Compound & Space group & System & Theory & Remark & Result & experiment \\
\hline
Sr2SnO4 & Cmce & - & SevenNet-0 (machine-learned potential) & - & volume 15 Å³ per atom & - \\
KAuC$_2$ & P4$_2$/mmc & (001) biaxial strain, ε = +2.4% & PBEsol & - & volume 25 Å³ per atom & - \\
H4PbNCl3 & R3 & at 8 GPa & r2SCAN & without LO-TO splitting & top optical phonon 3455 cm⁻¹ & - \\
hafnium germanate (HfGeO$_4$) & Cmmm & at p = 5 GPa & r2SCAN & - & calculated smallest direct gap 2.361 eV & - \\
Ba$_2$SeH$_2$ & I4/mmm & - & AM05 & - & elastic Debye temperature 211.7 K & - \\
MnCo$_2$Al & Fm-3m & (001) biaxial strain, ε = +1.6% & HSE06 & - & net moment 1.8 μB per atom & unstrained MnCo2Al (Fm-3m): saturation moment per atom 1.002 μB (polycrystal, 4.2 K, magnetisation at 70 kOe) \\
Pb2SnS2Te & P-3m1 & +1.2% uniaxial strain along [0001] & HSE06 & - & volume 28 Å³ per atom & - \\
zinc-blende gallium monoarsenide & - & - & AM05 & - & volume 23 Å³ per atom & volume 22.59 Å³/atom (diffraction) \\
Tl2MgSiS4 & I-42m & - & AM05 & - & hole mass (harmonic mean over directions) 0.667 m_e & - \\
CoCuCrS$_4$ & P222 & - & HSE06 & doubtful: it includes the strain energy of another functional's geometry & energy of formation -0.4 eV per atom & - \\
BaScAgS2Se & Cmcm & - & GW (G0W0@HSE06) & - & calculated band gap 2.4 eV & - \\
Ga$_2$BP$_3$ & Imm2 & - & LDA & - & energy of formation -0.3 eV per atom & - \\